Simulation summary

In the lab, PuNi2 (Fd-3m) shows a volume of 15.29 Å³/atom (diffraction). Within optPBE-vdW, cubic Laves phase PuNi2 is found to have a volume per atom of 15 Å3/atom.
Within r²SCAN, orthorhombic TaNbIr (space group Fmmm) is found to have a volume per atom of 17 Å3/atom.
Within r²SCAN, monoclinic AgCu2Al (space group Pm) (ε_[010] = +2.4%, uniaxial) is found to have a volume per atom of 14 Å3/atom.
monoclinic Co3Ni3Ge2Si4 (space group Pm) (at p = 16 GPa) was studied in BEEF-vdW, where its volume per atom equals 11 Å3/atom.